Computed values

When AlO₄W (space group C2/m, monoclinic) (under biaxial strain of +1% in the (010) plane) is calculated with DFT-HSE06 (remark: without LO-TO splitting), the highest-frequency Γ mode without LO–TO splitting is 886 cm^-1.
When AlCdPSe (space group R3m, rhombohedral) is calculated with DFT-r2SCAN (remark: without LO-TO splitting), the highest-frequency Γ mode without LO–TO splitting is 403 cm^-1.
When Rh2IrSb (space group I4/mmm) is calculated with DFT-r2SCAN (remark: without LO-TO splitting), the highest-frequency Γ mode without LO–TO splitting is 199 cm^-1.
Experiment gives Si (P63/mmc) a highest zone-centre phonon of 516 cm⁻¹ (4-layer polytype, powder, Raman at room temperature). When hexagonal diamond Si (space group P63/mmc) is calculated with DFT-r2SCAN (remark: without LO-TO splitting), the highest-frequency Γ mode without LO–TO splitting is 514 cm^-1.
When AgCuGa₂O₄ (space group P-6m2, hexagonal) (under biaxial strain of -3.6% in the (0001) plane) is calculated with DFT-HSE06 (remark: without LO-TO splitting), the highest-frequency Γ mode without LO–TO splitting is 764 cm^-1.
We ran DFT-r2SCAN on Au₄InSn₃ (space group Pmm2, orthorhombic) (in the Au₄AgSn₃ lattice) (remark: without LO-TO splitting) and found that its highest-frequency Γ mode without LO–TO splitting is 173 cm^-1.
We ran DFT-PBEsol on BeGe₂N₄Zn (space group I-4, tetragonal) (P = 4.5 GPa) (remark: without LO-TO splitting) and found that its highest-frequency Γ mode without LO–TO splitting is 766 cm^-1.
We ran DFT-r2SCAN on Ba₂O₅RbTa (space group Immm, orthorhombic) (under biaxial strain of -1.6% in the (010) plane) (remark: without LO-TO splitting) and found that its highest-frequency Γ mode without LO–TO splitting is 691 cm^-1.
When As₄Ga₃In₃Sb₂ (space group P3m1, trigonal) is calculated with DFT-r2SCAN (remark: without LO-TO splitting), the highest-frequency Γ mode without LO–TO splitting is 257 cm^-1.
When antimony oxybromide (space group P4/nmm, tetragonal) is calculated with DFT-r2SCAN (remark: without LO-TO splitting), the highest-frequency Γ mode without LO–TO splitting is 485 cm^-1.
We ran DFT-PBEsol on AuNi₂Sn (space group Fm-3m, cubic) (remark: without LO-TO splitting) and found that its highest-frequency Γ mode without LO–TO splitting is 199 cm^-1.
When Ag₂Se₂Sr (space group P-3m1, trigonal) is calculated with DFT-PBEsol (remark: without LO-TO splitting), the highest-frequency Γ mode without LO–TO splitting is 167 cm^-1.
We ran DFT-PBEsol on MnPd₅ (space group P4/mmm, tetragonal) (remark: not the ground state; without LO-TO splitting) and found that its highest-frequency Γ mode without LO–TO splitting is 256 cm^-1.
We ran PET-MAD-S 1.6 (machine-learned potential) on GeIrTi (space group F-43m, cubic) (remark: without LO-TO splitting) and found that its highest-frequency Γ mode without LO–TO splitting is 223 cm^-1.
When Ag₂Cl₆PbSr (space group R-3, rhombohedral) (P = 3 GPa) is calculated with DFT-r2SCAN (remark: without LO-TO splitting), the highest-frequency Γ mode without LO–TO splitting is 250 cm^-1.
When GeLa₂Rh₃ (space group R-3m, rhombohedral) (under biaxial strain of -1.5% in the (0001) plane) is calculated with DFT-PBEsol (remark: without LO-TO splitting), the highest-frequency Γ mode without LO–TO splitting is 268 cm^-1.
We ran MACE-MPA-0 (machine-learned potential) on AlPtRuZn (space group F-43m, cubic) (remark: without LO-TO splitting) and found that its highest-frequency Γ mode without LO–TO splitting is 284 cm^-1.
When HfPdAuGa (space group F-43m) is calculated with DFT-PBEsol (remark: without LO-TO splitting), the highest-frequency Γ mode without LO–TO splitting is 136 cm^-1.
We ran DFT-PBEsol on MgSe (space group P42/mnm) (remark: without LO-TO splitting) and found that its highest-frequency Γ mode without LO–TO splitting is 309 cm^-1.
When AgIn₂ (space group Fm-3m, cubic) is calculated with HISS (remark: without LO-TO splitting), the highest-frequency Γ mode without LO–TO splitting is 128 cm^-1.
When BaN₂Si (space group I-42d, tetragonal) is calculated with DFT-HSE06 (remark: without LO-TO splitting), the highest-frequency Γ mode without LO–TO splitting is 1004 cm^-1.
We ran PET-MAD-S 1.6 (machine-learned potential) on Au₃Se₄V (space group P-43m, cubic) (remark: without LO-TO splitting) and found that its highest-frequency Γ mode without LO–TO splitting is 278 cm^-1.
We ran SevenNet-l3i5 (machine-learned potential) on In₂NdRh (space group Cmcm, orthorhombic) (remark: without LO-TO splitting) and found that its highest-frequency Γ mode without LO–TO splitting is 145 cm^-1.
When CdCsNaO₂ (space group C2/m, monoclinic) is calculated with DFT-r2SCAN (remark: without LO-TO splitting), the highest-frequency Γ mode without LO–TO splitting is 479 cm^-1.
We ran PET-MAD-S 1.6 (machine-learned potential) on In₂Mg₃O₆ (space group R3m, rhombohedral) (remark: without LO-TO splitting) and found that its highest-frequency Γ mode without LO–TO splitting is 704 cm^-1.
When PtTa (space group Cmcm, orthorhombic) (under biaxial strain of +3% in the (010) plane) is calculated with PET-OMAD-S (machine-learned potential) (remark: without LO-TO splitting), the highest-frequency Γ mode without LO–TO splitting is 163 cm^-1.
We ran DFT-r2SCAN on Rb2CsKAg4S4 (space group C2/m) (+1% biaxial strain in the (100) plane) (remark: without LO-TO splitting) and found that its highest-frequency Γ mode without LO–TO splitting is 260 cm^-1.
We ran DFT-r2SCAN on pentacopper silicide (space group P-62m, hexagonal) (remark: without LO-TO splitting) and found that its highest-frequency Γ mode without LO–TO splitting is 299 cm^-1.
When Pb4CaTe5 (space group I4/mmm) is calculated with DFT-PBEsol (remark: without LO-TO splitting), the highest-frequency Γ mode without LO–TO splitting is 163 cm^-1.
When AuPd₂Zn₃ (space group P4/mmm, tetragonal) (under biaxial strain of +0.5% in the (001) plane) is calculated with DFT-r2SCAN (remark: without LO-TO splitting), the highest-frequency Γ mode without LO–TO splitting is 195 cm^-1.
When Rb2ZnGeSe4 (space group I-42m) is calculated with DFT-r2SCAN (remark: without LO-TO splitting), the highest-frequency Γ mode without LO–TO splitting is 282 cm^-1.
When Al₂Mn₃Ti₆Tl (space group Cmmm, orthorhombic) is calculated with DFT-r2SCAN (remark: without LO-TO splitting), the highest-frequency Γ mode without LO–TO splitting is 347 cm^-1.